Computed values

We ran r²SCAN on Fe4Co3 in R-3m, No. 166 and found that its r²SCAN fraction of the positive part of CTE(300 K) compensated by modes with γi < 0 is 0.00 %, its αV/3 at 300 K (r2SCAN, full QHA) is 9.1 ppm/°C and its thermal expansion mismatch (r2SCAN mean αL at 300 K vs. 21 × 10⁻⁶/K) is 12.3 ppm/°C. When ThHg2 in P63/mmc is calculated with optB86b-vdW, the V/N is 25.5 Å³/atom. Experiment gives it a volume of 24.96 Å³/atom (diffraction). When ZnAl2GeN4 in Pmn21, No. 31 is calculated with HSE, the V/N is 10.9 Å³/atom. We ran DD-RSH-CAM with spin-orbit coupling on Tl2Te3 (dithallium tritelluride) in C2/c, No. 15 and found that its calculated excess of the smallest direct bandgap over the fundamental bandgap at the DD-RSH-CAM level is 0.15 eV. When monoclinic GaTe in C2/m is calculated with r2SCAN+rVV10, the mass per unit volume is 5.38 g/cm3, the formation energy ΔEcp relative to the most competing phases is -87 meV per atom and the cohesive energy is 3.18 eV atom⁻¹. Experimentally, it has a density of 5.44 g/cm³ (monoclinic). We ran r²SCAN on Rh2UO6 in P42/mnm and found that its κph,a (300 K, r2SCAN BTE) is 21.03 W m-1 K-1, its κph(300 K) parallel to b from the Peierls–Boltzmann equation at the r²SCAN level is 21.03 W m-1 K-1, its c-axis phonon thermal conductivity κph at T = 300 K (Boltzmann transport equation, r²SCAN meta-GGA) is 23.51 W m-1 K-1, its Λ50 at 300 K (phonon BTE, r2SCAN) is 78.6 nm, its isotope-pure κph at T = 300 K, averaged over directions (BTE, r2SCAN) is 21.93 W m-1 K-1 and its Γ_4ph/Γ_total of heat-carrying phonons at 300 K (r2SCAN, BTE) is 2.8 %. We ran r²SCAN on the (10-10) surface of Zr2SnC MAX phase in P63/mmc and found that its workfunction is 3.73 eV. When BaSm2CoO5 in Imm2, No. 44 (temperature: 300) is calculated with Boltzmann equation in r2SCAN+U (remark: without scattering by spins), the mean phonon thermal conductivity κph at 300 K calculated using r2SCAN with a Hubbard U correction is 2.10 W m-1 K-1, the minimum over directions of the lattice thermal conductivity κl at 300 K from Boltzmann transport using r2SCAN with a Hubbard U correction is 1.53 W m-1 K-1 and the ratio of maximum to minimum directional lattice thermal conductivity at 300 K from the Boltzmann transport equation with r2SCAN+U is 1.80. We ran r²SCAN on CePdIn4 in Cmcm, No. 63 (remark: the magnetic order is undecided) and found that its net spin moment is 0.00 Bohr magnetons per atom. When the (310) surface of Ta4W in I4/m is calculated with GGA-PBEsol, the workfunction is 4.85 eV. We ran Meep, on r2SCAN on PrTl3 in Pm-3m, No. 221 and found that its image contrast of the mask's dense lines is 93.5 % and its mask's best-focus shift between two pitches is 16.8 nm. We ran HSE on Zn3TeS2 in Cc, No. 9 and found that its calculated E_gap is 2.58 eV. We ran r2SCAN+rVV10 on the La2InGe2(100) surface in P4/mbm, No. 127 and found that its γ_surf is 1.02 J m-2. When Li4OsH6 in R-3c, No. 167 (temperature: 300) is calculated with HSE, the highest principal lattice thermal conductivity at 300 K from the Peierls–Boltzmann equation with the HSE06 hybrid functional is 5.34 W m-1 K-1, the average isotopically pure lattice thermal conductivity at 300 K (BTE, HSE06) is 4.36 W m-1 K-1, the fraction of the scattering of heat-carrying phonons arising from four-phonon (4ph) processes in an HSE06 Boltzmann transport calculation at 300 K is 9.3 %, the κ-weighted median phonon MFP (HSE06, BTE, 300 K) is 18.1 nm, the lattice thermal conductivity along the a axis at 300 K from the Boltzmann transport equation with HSE06 is 3.78 W m-1 K-1 and the lattice thermal conductivity along the b axis at 300 K from the Boltzmann transport equation with HSE06 is 3.78 W m-1 K-1. We ran linear response in r2SCAN on Sc5AsSe5 in C2/m, No. 12 and found that its r2SCAN e-ph coupling parameter λ (incl. SOC correction, if any) is 0.24. When CsBeSbSe3 in Cmc21 is calculated with r2SCAN+rVV10, the net spin moment is 0.00 Bohr magnetons per atom. When Lu2MoO6 in C2/c, No. 15 is calculated with harmonic phonons in HSE06 (as a correction to r2SCAN's), the average phonon frequency (HSE06) is 360 1/cm, the vibrational zero-point energy (ZPE) with the HSE06 hybrid functional is 66.9 meV per atom, the lowest phonon frequency at cell-doubling wavevectors (HSE06, negative if imaginary) is 40 1/cm, the highest HSE06 phonon frequency is 919 1/cm, the HSE06 rms displacement of O along one axis at 0 K is 0.0563 angstrom and the HSE06-calculated mean force constant of the oxygen sublattice is 234 N/m. We ran r2SCANh on Na2WO4 (sodium wolframate) in Fd-3m, No. 227 and found that its net spin moment is 0.00 Bohr magnetons per atom. When La3BiO6 in I213 is calculated with r²SCAN, the V/N is 18.2 Å³/atom. We ran r²SCAN on the (021) face of ScO (scandium(II) oxide) in Pmmn, No. 59 and found that its γ_surf is 1.33 J m-2. When ordered MgSe0.5S0.5 in P-4m2, No. 115 is calculated with Slack's formula on r2SCAN+rVV10's elastic constants, the lattice thermal conductivity at 300 K from the Slack model is 2.7 W m-1 K-1. When BiIn2Te3 in Immm, No. 71 is calculated with r2SCAN+rVV10, the mass per unit volume is 7.23 g/cm3, the formation energy ΔEcp relative to the most competing phases is 59 meV per atom, the cohesive energy is 2.87 eV atom⁻¹ and the density of states at the Fermi energy is 0.46 per eV per atom. When the Cu2CdIn2Se5(010) surface in Cm, No. 8 is calculated with r²SCAN, the γ_surf is 0.45 J m-2. We ran HSE on KNaLaNbO5 in P4/nmm, No. 129 and found that its calculated Eg^dir is 5.12 eV.